[PBE] hcp Ag [P63/mmc], -1.5% biaxial strain in the (0001) plane: lattice constant a = 2.889 Å, lattice constant c = 4.865 Å, density = 10.19 g/cm³, mean distance to the nearest neighbour = 2.889 Å, shortest distance from Ag to its first shell of neighbours = 2.889 Å, longest distance from Ag to its first shell of neighbours = 2.949 Å [experimental value: unstrained Ag (P63/mmc): a = 2.93, c = 4.79 Å (diffraction); unstrained Ag (phase not stated): density 10.5 g/cm³ (293 K, cubic)]
[PBEsol] LiNaO [P4/nmm], -2.4% biaxial strain in the (001) plane: lattice constant a = 3.283 Å, lattice constant c = 5.438 Å, density = 2.602 g/cm³, mean distance to the nearest neighbour = 2.116 Å, shortest distance from Na to its first shell of neighbours = 2.399 Å, longest distance from Na to its first shell of neighbours = 3.039 Å
[r2SCAN] barium zirconium titanium oxide (Ba3ZrTi2O9) [Amm2]: lattice constant a = 4.080 Å, lattice constant b = 5.748 Å, lattice constant c = 17.25 Å, density = 6.098 g/cm³, mean distance to the nearest neighbour = 2.142 Å
[PBE] Co2PdNi4 intermetallic [R-3m], +1.2% biaxial strain in the (0001) plane: lattice constant a = 2.585 Å, lattice constant c = 43.02 Å, density = 9.187 g/cm³, mean distance to the nearest neighbour = 2.485 Å, shortest distance from Co to its first shell of neighbours = 2.461 Å, longest distance from Co to its first shell of neighbours = 2.668 Å